MnCo (Pmma, No. 51) (under an applied pressure of 2 GPa) was studied in SOGGA, where its DOS near E_F (about ±0.2 eV) equals 0.961 states/eV per atom and its average band velocity magnitude at E_F equals 2.817 10⁵ m/s.
Within PBEsol+SOC, beta-ErH2 (Fm-3m) (+2% biaxial strain in the (110) plane, other dimensions held) is found to have a DOS near E_F (about ±0.2 eV) of 1.954 states/eV per atom, a max. atomic spin moment m_s of 2.370 μB and a maximum absolute site-resolved orbital moment m_orb of 3.399 μB. In experiments on unstrained ErH2 (Fm-3m), the ordered moment is 2.75 μB (powder, for Er, 166Er Mössbauer hyperfine field).
Within r2SCAN+SOC, YRhIn2 (Cmcm) (+0.8% biaxial strain in the (100) plane) is found to have a DOS near E_F (about ±0.2 eV) of 0.535 states/eV per atom, an energy difference ΔE with respect to the unstrained lattice of 0.857 meV per atom and a mean in-plane stress σ_∥ (positive = tensile) of 0.713 GPa.
BaMgAu₂Ga₂ (P3̄m1, No. 164) was studied in r2SCAN+D3(BJ), where its DOS near E_F (about ±0.2 eV) equals 0.404 states/eV per atom.
Within LDA, InAlBSb₃ (Cm, No. 8) is found to have a DOS near E_F (about ±0.2 eV) of 0.037 states/eV per atom.
Within HSE06, CsCu₄P₃ (R3̄m, No. 166) is found to have a DOS near E_F (about ±0.2 eV) of 0.382 states/eV per atom.
WAs₂ (C2/m, No. 12) ((001) in-plane biaxial strain of +1%) was studied in PBEsol, where its DOS near E_F (about ±0.2 eV) equals 0.406 states/eV per atom, its energy difference ΔE with respect to the unstrained lattice equals 3.191 meV per atom and its mean in-plane stress σ_∥ (positive = tensile) equals 2.899 GPa.
Within rev-vdW-DF2, Ti₃MoCu₂ (P3̄m1, No. 164) is found to have a DOS near E_F (about ±0.2 eV) of 1.106 states/eV per atom.
Ca2Mg3Al (R-3m) was studied in LDA, where its DOS near E_F (about ±0.2 eV) equals 0.662 states/eV per atom.
Within LDA, V2AlZn5 (C222) is found to have a DOS near E_F (about ±0.2 eV) of 0.998 states/eV per atom, a near-E_F spin polarization of 6.82 % and a max. atomic spin moment m_s of 1.393 μB.
Within r2SCAN+rVV10, Li₅AgCu₄ (Cmmm, No. 65) is found to have a DOS near E_F (about ±0.2 eV) of 0.299 states/eV per atom.
Within LDA, Cu₂GeTe₃ (Imm2, No. 44) ((010) in-plane biaxial strain of +1%) is found to have a DOS near E_F (about ±0.2 eV) of 0.198 states/eV per atom.
NiAs-type TiSe (+2% biaxial strain in (112̄0), no Poisson relaxation) was studied in r2SCAN+rVV10, where its DOS near E_F (about ±0.2 eV) equals 0.596 states/eV per atom, its energy difference ΔE with respect to the unstrained lattice equals 11.62 meV per atom and its mean in-plane stress σ_∥ (positive = tensile) equals 5.596 GPa.
Within rev-vdW-DF2, ordered W₀.₅Mo₀.₅Rh (Pmmm, No. 47) is found to have a DOS near E_F (about ±0.2 eV) of 0.525 states/eV per atom.
Mg₅Ni (P4/mmm, No. 123) was studied in HSE06, where its DOS near E_F (about ±0.2 eV) equals 0.307 states/eV per atom.
AgIn₂Au (I4mm, No. 107) was studied in BEEF-vdW, where its DOS near E_F (about ±0.2 eV) equals 0.320 states/eV per atom and its average band velocity magnitude at E_F equals 9.771 10⁵ m/s.